Task: estimate the DFT-r2SCAN result for CrRh3 (P63/mmc).
Answer: largest atomic magnetic moment 2.55 Bohr magnetons, magnetization 0.00 T, unsigned degree of spin polarisation at E_F 0.0 % and energetic preference for ferromagnetism over the lowest-lying alternative ordering -29 meV per magnetic atom

Q: What does DFT-r2SCAN give for Rb2NaOsO6 (P4mm) (remark: the magnetic order is undecided)?
A: The largest atomic magnetic moment is 0.93 Bohr magnetons, the magnetization is 0.07 T and the energetic preference for ferromagnetism over the lowest-lying alternative ordering is 0.0 meV per magnetic atom.

Task: estimate the DFT-r2SCAN result for Mn4Co2NiPd (P4/mmm).
Answer: largest atomic magnetic moment 3.55 Bohr magnetons, magnetization 2.09 T, unsigned degree of spin polarisation at E_F 43 % and energetic preference for ferromagnetism over the lowest-lying alternative ordering 40 meV per magnetic atom

Task: estimate the DFT-r2SCAN result for YFe4Sb2 (P42/mnm).
Answer: largest atomic magnetic moment 2.78 Bohr magnetons, magnetization 0.99 T, unsigned degree of spin polarisation at E_F 64 % and energetic preference for ferromagnetism over the lowest-lying alternative ordering 15.6 meV per magnetic atom

Task: estimate the DFT-PBE result for EuMg2Bi2 (P-3m1).
Answer: largest atomic magnetic moment 6.90 Bohr magnetons, magnetization 0.51 T, unsigned degree of spin polarisation at E_F 99 % and energetic preference for ferromagnetism over the lowest-lying alternative ordering 1 meV per magnetic atom
As measured, it has a saturation moment per atom of 1.36 μB (trigonal CaAl2Si2-type, single crystal, 2 K, SQUID magnetometry).

Task: estimate the DFT-r2SCAN result for WMnP (Pnma).
Answer: largest atomic magnetic moment 3.60 Bohr magnetons, magnetization 0.00 T, unsigned degree of spin polarisation at E_F 0.0 % and energetic preference for ferromagnetism over the lowest-lying alternative ordering -57 meV per magnetic atom

Task: estimate the DFT-r2SCAN result for GdRu3B2 (P6/mmm).
Answer: largest atomic magnetic moment 7.12 Bohr magnetons, magnetization 0.96 T, unsigned degree of spin polarisation at E_F 18 % and energetic preference for ferromagnetism over the lowest-lying alternative ordering 17 meV per magnetic atom

Task: estimate the DFT-r2SCAN result for EuSiO3 (europium(II) metasilicate) (Cmc21) (remark: the magnetic order is undecided).
Answer: largest atomic magnetic moment 6.78 Bohr magnetons, magnetization 1.13 T, unsigned degree of spin polarisation at E_F 100 % and energetic preference for ferromagnetism over the lowest-lying alternative ordering 3 meV per magnetic atom

Q: What does r2SCAN+U give for CrV4O5 (C2/m)?
A: The largest atomic magnetic moment is 2.56 Bohr magnetons, the magnetization is 0.00 T, the unsigned degree of spin polarisation at E_F is 0.0 % and the energetic preference for ferromagnetism over the lowest-lying alternative ordering is -333 meV per magnetic atom.

Task: estimate the r2SCAN+U result for FeF3 (iron(III) fluoride) (P63/mcm) (remark: the magnetic order is undecided).
Answer: largest atomic magnetic moment 4.09 Bohr magnetons, magnetization 1.03 T and energetic preference for ferromagnetism over the lowest-lying alternative ordering 0.0 meV per magnetic atom
Measurements on FeF3 (Fd-3m) find an ordered moment of 3.32 μB (for Fe, by neutron scattering). Measurements on FeF3 (R-3c) find a saturation magnetisation of 0.004 T (300 K).

Task: estimate the r2SCAN+rVV10 result for GdTe3 (gadolinium tritelluride) (Cmcm).
Answer: largest atomic magnetic moment 7.07 Bohr magnetons, magnetization 0.00 T, unsigned degree of spin polarisation at E_F 0.0 % and energetic preference for ferromagnetism over the lowest-lying alternative ordering -4 meV per magnetic atom

Task: estimate the DFT-PBE result for NaEuAu2 (Cmcm).
Answer: largest atomic magnetic moment 6.74 Bohr magnetons, magnetization 0.82 T, unsigned degree of spin polarisation at E_F 49 % and energetic preference for ferromagnetism over the lowest-lying alternative ordering 11 meV per magnetic atom

Task: estimate the DFT-PBE result for eskolaite (chromia).
Answer: largest atomic magnetic moment 2.22 Bohr magnetons, magnetization 0.00 T and energetic preference for ferromagnetism over the lowest-lying alternative ordering -124 meV per magnetic atom
As measured, it has an ordered moment of 2.8 μB (for Cr, 4.2 K).

Task: estimate the r2SCAN+rVV10 result for Ni(NH3)2Br2 (C2/m).
Answer: largest atomic magnetic moment 1.54 Bohr magnetons, magnetization 0.00 T and energetic preference for ferromagnetism over the lowest-lying alternative ordering -7 meV per magnetic atom

Task: estimate the r2SCAN+rVV10 result for TlGdSe2 (R-3m).
Answer: largest atomic magnetic moment 6.99 Bohr magnetons, magnetization 0.00 T and energetic preference for ferromagnetism over the lowest-lying alternative ordering -3 meV per magnetic atom

Task: estimate the r2SCAN+U result for Al3V5O12 (P1).
Answer: largest atomic magnetic moment 1.54 Bohr magnetons, magnetization 0.00 T and energetic preference for ferromagnetism over the lowest-lying alternative ordering -2 meV per magnetic atom

Task: estimate the DFT-PBE result for NaMnO2 (sodium manganese dioxide) (P21/c).
Answer: largest atomic magnetic moment 3.03 Bohr magnetons, magnetization 0.00 T and energetic preference for ferromagnetism over the lowest-lying alternative ordering -60 meV per magnetic atom
In experiments on NaMnO2 (C2/m), the ordered moment is 2.92 μB (for Mn, neutron powder diffraction).

Task: estimate the DFT-HSE06 result for MnTcO3 (R32).
Answer: largest atomic magnetic moment 4.13 Bohr magnetons and magnetization 0.00 T

Q: What does r2SCAN+U give for CrVMoO7 (P-1)?
A: The largest atomic magnetic moment is 2.34 Bohr magnetons, the magnetization is 0.00 T and the energetic preference for ferromagnetism over the lowest-lying alternative ordering is -5 meV per magnetic atom.

Q: What does DFT-PBE give for Ni9Ga (Amm2)?
A: The largest atomic magnetic moment is 0.62 Bohr magnetons, the magnetization is 0.44 T, the unsigned degree of spin polarisation at E_F is 77 % and the energetic preference for ferromagnetism over the lowest-lying alternative ordering is 25 meV per magnetic atom.

Q: What does r2SCAN+U give for RbCr2F6 (C2/c) (remark: the magnetic order is undecided)?
A: The largest atomic magnetic moment is 3.11 Bohr magnetons, the magnetization is 0.00 T and the energetic preference for ferromagnetism over the lowest-lying alternative ordering is -3 meV per magnetic atom.

Task: estimate the DFT-r2SCAN result for ZrMnGa5 (P4/mmm).
Answer: largest atomic magnetic moment 2.57 Bohr magnetons, magnetization 0.00 T, unsigned degree of spin polarisation at E_F 0.0 % and energetic preference for ferromagnetism over the lowest-lying alternative ordering -81 meV per magnetic atom

Q: What does DFT-r2SCAN give for Mn2Ni3Si3 (P63/mcm) (remark: the magnetic order is undecided)?
A: The largest atomic magnetic moment is 3.51 Bohr magnetons, the magnetization is 0.84 T, the unsigned degree of spin polarisation at E_F is 22 % and the energetic preference for ferromagnetism over the lowest-lying alternative ordering is 1 meV per magnetic atom.

Q: What does r2SCAN+U give for CaMn2F10 (C2) (remark: the magnetic order is undecided)?
A: The largest atomic magnetic moment is 2.38 Bohr magnetons, the magnetization is 0.00 T and the energetic preference for ferromagnetism over the lowest-lying alternative ordering is 0.0 meV per magnetic atom.